First-principles data

We ran DFT (PBEsol) on rock-salt germanium selenide and found that its density is 5.852 g/cm³, its mean distance to the nearest neighbour is 2.781 Å, its lattice constant a is 5.562 Å and its mean distance from the Se site to its 6 nearest neighbours is 2.781 Å. When it is measured, a = 5.73 Å (high-temperature cubic B1). When GeSe (orthorhombic, Pnma) is measured, the density is 5.52 g/cm³.

When ScNbZr2H6 [Amm2] (at 1.5 GPa) is calculated with rVV10, the volume is 10 Å³/atom.

When SnPtS2Se2 [Pm] is calculated with SevenNet-l3i5+D3(BJ) (machine-learned potential), the volume is 21 Å³/atom.

We ran DFT (PBE) on Tb3Ni13B2 [P6/mmm] and found that its energy of formation is -0.4 eV/atom.

When In3GaSe3S [P3m1] (+1% biaxial strain in the (0001) plane, other dimensions held) is calculated with GLLB-SC, the hole mass (harmonic mean over directions) is 0.220 m_e.

When corundum V2O3 [R-3c] (+1.5% biaxial strain in the (0001) plane) is calculated with DFT (PBEsol), the lattice constant a is 4.852 Å, the lattice constant c is 14.04 Å, the density is 5.217 g/cm³, the mean distance to the nearest neighbour is 1.957 Å, the shortest distance from O to its first shell of neighbours is 1.957 Å and the longest distance from O to its first shell of neighbours is 2.023 Å. When unstrained V2O3 (R-3c) is measured, a = 4.942, c = 13.99 Å (diffraction). When unstrained V2O3 (corundum, R-3c) is measured, the density is 4.87 g/cm³ (given as specific gravity).

When B12PbSn [P4/mmm] (at 6 GPa) is calculated with PW91 (remark: doubtful), the mean electron mass is 0.26 m_e.

We ran DFT (PBEsol) on Fe7Co [P2/m] and found that its lattice constant a is 2.420 Å, its lattice constant b is 3.949 Å, its lattice constant c is 9.172 Å, its density is 8.556 g/cm³, its mean distance to the nearest neighbour is 2.417 Å and its β of the conventional cell is 95.11 °.

We ran DFT (r2SCAN) on Al3In2As3Sb2 [Cm] (remark: doubtful: it includes the strain energy of another functional's geometry) and found that its energy of formation is -0.4 eV/atom.

When YInN2 [R-3m] is calculated with DFT (PBEsol) (remark: without LO-TO splitting), the top optical phonon is 544 cm-1.

We ran PBE+U on potassium hexafluorovanadate(V) (KVF6) [P42/mcm] and found that its energy of formation is -3.0 eV/atom.

We ran BLYP on BaMgMoWO8 [I-4] and found that its volume is 15 Å³/atom.